HgCdO2 [C2/m, No. 12] by r²SCAN => ε_∞ 5.13, ionic part of the relative permittivity 3.52, refraction index 2.27, birefringence 0.362, optical reflectivity at photon energies below E_g 0.150, electronic polarizability α_e 8.97 Å³ per formula unit
molybdenum disulfide (MoS2) [P6_3/mmc, No. 194] by r²SCAN and r²SCAN+rVV10 (remark: has imaginary modes) => ε_∞ 10.3, ionic part of the relative permittivity 0.08, refraction index 3.22, birefringence 1.627, optical reflectivity at photon energies below E_g 0.276, electronic polarizability α_e 10.7 Å³ per formula unit; vs measured: electronic permittivity 15.2 (2H, in the basal plane, infrared reflectivity), refractive index 4.7 (hexagonal, at 589 nm, single value for anisotropic crystal), size of the birefringence 1.34 (layered, uniaxial, at 1550 nm, optically negative, spectroscopic ellipsometry)
tetragonal KN3 [I4/mcm] by r²SCAN => ε_∞ 2.48, ionic part of the relative permittivity 2.75, refraction index 1.57, birefringence 0.222, optical reflectivity at photon energies below E_g 0.050, electronic polarizability α_e 5.15 Å³ per formula unit; vs measured: electronic permittivity 2.3, size of the birefringence 0.14 (at 589 nm, approximate value)
GaMoO3 [C2/c] by HSE06 => ε_∞ 4.12, refraction index 2.03, birefringence 0.120, optical reflectivity at photon energies below E_g 0.116, electronic polarizability α_e 7.91 Å³ per formula unit
brannerite-type magnesium metavanadate by HSE06 => ε_∞ 4.32, refraction index 2.08, birefringence 0.304, optical reflectivity at photon energies below E_g 0.123, electronic polarizability α_e 12.7 Å³ per formula unit
Cs3PtH5 [P4/mbm, No. 127] by r²SCAN => ε_∞ 3.22, ionic part of the relative permittivity 7.27, refraction index 1.79, birefringence 0.054, optical reflectivity at photon energies below E_g 0.081, electronic polarizability α_e 21.0 Å³ per formula unit
Tl2B2Se7 [C2/c, No. 15] by r²SCAN and r²SCAN+rVV10 => ε_∞ 7.25, ionic part of the relative permittivity 5.58, refraction index 2.69, birefringence 0.481, optical reflectivity at photon energies below E_g 0.210, electronic polarizability α_e 45.3 Å³ per formula unit
RbMnP [P4/nmm] by r²SCAN+rVV10 and HSE06 => ε_∞ 6.46, ionic part of the relative permittivity 3.03, refraction index 2.54, birefringence 0.424, optical reflectivity at photon energies below E_g 0.189, electronic polarizability α_e 11.1 Å³ per formula unit